{"compound": "chalcopyrite CdGeAs2", "system": "C_Ge, 1 out of 8", "method": "hybrid DFT (HSE06)", "calculated widest gap near the Fermi level [eV]": 0.425, "calculated gap between filled and empty levels [eV]": 0.425, "experimental value": "undoped CdGeAs2 (I-42d): band gap 0.56 eV (295 K, infrared transmission)"}
{"compound": "alpha-MoO3", "space_group": "Pnma", "system": "As substituting for Mo, 12.5% As", "method": "GW (G₀W₀@r2SCAN)", "calculated widest gap near the Fermi level [eV]": 2.101, "calculated gap between filled and empty levels [eV]": 2.101, "experimental value": "undoped MoO3 (Pnma): band gap 2.8 eV (powder, diffuse reflectance)"}
{"compound": "In2Al2AsSb3", "space_group": "Pm, No. 6", "system": "Cd_In (next to 4 Sb), 1 out of 8", "method": "BEEF-vdW", "calculated widest gap near the Fermi level [eV]": 0.207, "calculated gap between filled and empty levels [eV]": 0.000}
{"compound": "MgZn5Se2Te4", "space_group": "P3m1, No. 156", "system": "neutral Se_i, 36-atom host supercell", "method": "hybrid DFT (HSE06)", "calculated widest gap near the Fermi level [eV]": 1.222, "calculated gap between filled and empty levels [eV]": 1.222}
{"compound": "Ba2MgAs2", "space_group": "Cmc21, No. 36", "system": "Sr_Ba (7-fold site), 1 out of 12", "method": "DD-RSH-CAM", "calculated widest gap near the Fermi level [eV]": 1.546, "calculated gap between filled and empty levels [eV]": 1.546}
{"compound": "cubic antiperovskite Ca3GeO", "space_group": "Pm-3m", "system": "Sb substituting for Ge, 1 in 8", "method": "hybrid DFT (HSE06)", "calculated widest gap near the Fermi level [eV]": 0.511, "calculated gap between filled and empty levels [eV]": 0.000, "experimental value": "undoped Ca3GeO (Imma): band gap 0.8 eV (powder, diffuse reflectance)"}
{"compound": "BeZnI4", "space_group": "C2, No. 5", "system": "S_I, 1 out of 24", "method": "r2SCAN+D3(BJ)", "calculated widest gap near the Fermi level [eV]": 2.626, "calculated gap between filled and empty levels [eV]": 0.789}
{"compound": "ilmenite-type MgTiO3", "system": "Pd_Mg, 1 out of 8", "method": "MS1", "calculated widest gap near the Fermi level [eV]": 1.464, "calculated gap between filled and empty levels [eV]": 1.464, "experimental value": "undoped MgTiO3 (R-3): band gap 3.7 eV (298 K)"}
{"compound": "InGa6P7", "space_group": "R3m, No. 160", "system": "neutral V_Ga (site 5 of 6), 42-atom host supercell", "method": "DFT-PBEsol", "calculated widest gap near the Fermi level [eV]": 0.670, "calculated gap between filled and empty levels [eV]": 0.000}
{"compound": "CsH6AsC2Se2", "space_group": "C2/c, No. 15", "system": "Bi_As, 1 out of 4", "method": "evGW0@r2SCAN", "calculated widest gap near the Fermi level [eV]": 4.311, "calculated gap between filled and empty levels [eV]": 4.311}
{"compound": "Al4CO4", "space_group": "Cmc21", "method": "DFT (LDA)", "calculated widest gap near the Fermi level [eV]": 4.040, "calculated gap between filled and empty levels [eV]": 4.040}
{"compound": "Hg3AsS4Br", "space_group": "P63mc, No. 186", "system": "Cu_Hg, 1 out of 12", "method": "hybrid DFT (HSE06)", "remark": "doubtful: it relaxed to a cell whose proportions differ from the given one's by over 8%", "calculated widest gap near the Fermi level [eV]": 1.281, "calculated gap between filled and empty levels [eV]": 1.281, "net spin moment of the cell [μB]": 1, "largest spin moment on one atom [μB]": 0.512, "experimental value": "Hg3AsS4Br (P63mc): optical gap 2.43 eV (taken as an indirect gap, at room temperature, from a Tauc plot of absorption, on a single crystal)"}
{"compound": "Ba3SiO5", "space_group": "I4/mcm, No. 140", "system": "Te_Si, 1 out of 4", "method": "GW (G₀W₀@HSE06)", "calculated widest gap near the Fermi level [eV]": 4.391, "calculated gap between filled and empty levels [eV]": 4.391}
{"compound": "vacancy-ordered double perovskite Rb2TeI6", "space_group": "P4/mnc", "system": "neutral I-on-Te antisite, 36-atom cell", "method": "hybrid DFT (HSE06)", "calculated widest gap near the Fermi level [eV]": 0.942, "calculated gap between filled and empty levels [eV]": 0.942, "net spin moment of the cell [μB]": 1, "largest spin moment on one atom [μB]": 0.272, "experimental value": "undoped Rb2TeI6 (P4/mnc): optical gap 1.46 eV (300 K, diffuse reflectance)"}
{"compound": "Ba4Hf3TiO12", "space_group": "Amm2, No. 38", "system": "neutral V_O (site 1 of 5), 40-atom host supercell", "method": "hybrid DFT (HSE06)", "calculated widest gap near the Fermi level [eV]": 2.521, "calculated gap between filled and empty levels [eV]": 0.000, "largest spin moment on one atom [μB]": 0.000}
{"compound": "BaSrCa2Sb2O", "space_group": "I4mm, No. 107", "system": "S_O, 1 out of 5", "method": "DD-r2SCANH", "calculated widest gap near the Fermi level [eV]": 1.595, "calculated gap between filled and empty levels [eV]": 1.595}
{"compound": "B-V2O5", "space_group": "C2/c, No. 15", "system": "Pb_V, 1 out of 8", "method": "hybrid DFT (HSE06)", "calculated widest gap near the Fermi level [eV]": 2.763, "calculated gap between filled and empty levels [eV]": 0.000, "experimental value": "undoped V2O5 (orthorhombic Pmmn): optical gap 2.11 eV (powder, 300 K, UV-vis diffuse reflectance)"}
{"compound": "SnSi7", "space_group": "I-42m, No. 121", "system": "Ga_Sn, 1 out of 4", "method": "SCAN", "calculated widest gap near the Fermi level [eV]": 0.613, "calculated gap between filled and empty levels [eV]": 0.000}
{"compound": "YInV2O8", "space_group": "I-4m2, No. 119", "method": "hybrid DFT (HSE06)", "calculated widest gap near the Fermi level [eV]": 4.174, "calculated gap between filled and empty levels [eV]": 4.174}
{"compound": "MoSTe", "system": "Sb_Mo (8-fold site) in a sheet, 1 out of 12", "method": "hybrid DFT (HSE06)", "remark": "doubtful", "calculated widest gap near the Fermi level [eV]": 0.625, "calculated gap between filled and empty levels [eV]": 0.625}
{"compound": "Ga3Al3As2Sb4", "space_group": "Pmm2", "method": "hybrid DFT (HSE06)", "calculated widest gap near the Fermi level [eV]": 0.790, "calculated gap between filled and empty levels [eV]": 0.790}
{"compound": "LiOsCl6", "space_group": "C2/m, No. 12", "system": "neutral H_i, 32-atom host supercell", "method": "PBE0", "remark": "doubtful", "calculated widest gap near the Fermi level [eV]": 1.086}
{"compound": "MgTl2MnF6", "space_group": "Fm-3m, No. 225", "system": "O_F, 1 out of 18", "method": "DD-RSH-CAM", "remark": "doubtful", "calculated widest gap near the Fermi level [eV]": 4.366}
{"compound": "TlGeF2Br", "space_group": "P-1, No. 2", "system": "neutral V_Br, 30-atom host supercell", "method": "hybrid DFT (HSE06)", "calculated widest gap near the Fermi level [eV]": 2.254, "calculated gap between filled and empty levels [eV]": 1.232, "net spin moment of the cell [μB]": 1, "largest spin moment on one atom [μB]": 0.119}
{"compound": "Cd4S3Se", "space_group": "P-4m2", "system": "In substituting for Cd (next to 2 S and 2 Se), 1 in 16", "method": "DFT (r2SCAN)", "calculated widest gap near the Fermi level [eV]": 1.216, "calculated gap between filled and empty levels [eV]": 0.000}
{"compound": "SrMnCr2O8", "space_group": "P-3", "method": "DFT (r2SCAN)", "remark": "not the ground state", "calculated widest gap near the Fermi level [eV]": 1.145, "calculated gap between filled and empty levels [eV]": 1.145}
{"compound": "cubic WO3", "system": "Te_W, 1 out of 8", "method": "DFT-PBEsol", "calculated widest gap near the Fermi level [eV]": 0.553, "calculated gap between filled and empty levels [eV]": 0.553, "experimental value": "undoped WO3 (P21/c): band gap 2.8 eV (approximate)"}
{"compound": "tetragonal scheelite BiVO4", "system": "Te_V, 1 out of 4", "method": "B3PW91", "remark": "doubtful: a hybrid seldom loses a moment, so this one has probably kept a false state from its start", "calculated widest gap near the Fermi level [eV]": 1.653, "calculated gap between filled and empty levels [eV]": 0.000, "net spin moment of the cell [μB]": 0.000, "largest spin moment on one atom [μB]": 0.000}
{"compound": "orthorhombic perovskite YScO3", "system": "La_Sc, x_La = 25%", "method": "hybrid DFT (HSE06)", "calculated widest gap near the Fermi level [eV]": 5.764, "calculated gap between filled and empty levels [eV]": 5.764, "experimental value": "YScO3 (amorphous): band gap 6.0 eV (film)"}
{"compound": "Mg3BN3", "space_group": "P4/mmm, No. 123", "system": "Cu_Mg (5-fold site), 1 out of 24", "method": "hybrid DFT (HSE06)", "calculated widest gap near the Fermi level [eV]": 1.135, "calculated gap between filled and empty levels [eV]": 0.000, "largest spin moment on one atom [μB]": 0.239}
{"compound": "Cd4ZnS4Te", "space_group": "I-4m2", "system": "Se substituting for S (next to 4 Cd), 1 in 12", "method": "hybrid DFT (HSE06)", "calculated widest gap near the Fermi level [eV]": 1.290, "calculated gap between filled and empty levels [eV]": 1.290}
{"compound": "TiV2MoO10", "space_group": "P4, No. 75", "system": "neutral v_V, 28-atom host supercell", "method": "DD-PBE0", "calculated widest gap near the Fermi level [eV]": 2.821, "calculated gap between filled and empty levels [eV]": 2.821, "net spin moment of the cell [μB]": 1}